DFT results

## B3 BeSe
DFT (PBEsol) results
calculated lowest direct bandgap: 4.264 eV
experiment: smallest direct gap 5.5 eV (zincblende, direct gap at zone centre)

## Al2O6PbZr (R32)
DFT (PBE) results
calculated lowest direct bandgap: 2.728 eV

## 1T-HfS2 (P-3m1), -1.2% biaxial strain in the (0001) plane
r2SCAN meta-GGA results
calculated lowest direct bandgap: 1.906 eV

## SSb2SeTe (R3m), (0001) in-plane biaxial strain of +0.75%
revPBE+D3(BJ) results
calculated lowest direct bandgap: 0.543 eV

## BiSbSe3, ultrathin sheet
HSE06 hybrid DFT results
calculated lowest direct bandgap: 1.507 eV

## GeHfMg2O6 (R3)
PBE0@PBE results
calculated lowest direct bandgap: 6.478 eV

## AgCl2Cu (P4/mmm)
TPSS results
calculated lowest direct bandgap: 1.362 eV

## Al2NP (P-6m2)
PBE+D4 results
calculated lowest direct bandgap: 0.686 eV

## Mg2O6SiSn (R3), (0001) in-plane biaxial strain of -1.5%
PBE0 results
calculated lowest direct bandgap: 6.116 eV

## AlInPSb (Pmm2), -1.2% [001] uniaxial strain
HSE06@PBE results
calculated lowest direct bandgap: 0.899 eV

## BaSeTe (Cc)
HSE06@PBE results
calculated lowest direct bandgap: 1.145 eV

## Bi2Te3 (R-3m)
HSEsol results
calculated lowest direct bandgap: 0.496 eV
experiment: smallest direct gap 0.18 eV

## K5PS4Cl2 (Amm2)
revPBE results
calculated lowest direct bandgap: 3.056 eV

## MoS4W (P-6m2), (0001) in-plane biaxial strain of -3%
GFN1-xTB (tight binding) results
remark: doubtful: it relaxed to a cell whose proportions differ from the given one's by over 8%
calculated lowest direct bandgap: 1.534 eV
experiment: unstrained Mo0.5W0.5S2 (alloy, 2H, P63/mmc): smallest direct gap 1.94 eV (80 K, reflectance spectroscopy)

## Ruddlesden–Popper Li2Nb2O7Sr (I4/mmm)
DFT (PBE) results
calculated lowest direct bandgap: 2.048 eV

## gamma-Si3N4 (Fd-3m)
MS2 results
calculated lowest direct bandgap: 3.785 eV
experiment: band gap 4.8 eV (c (cubic))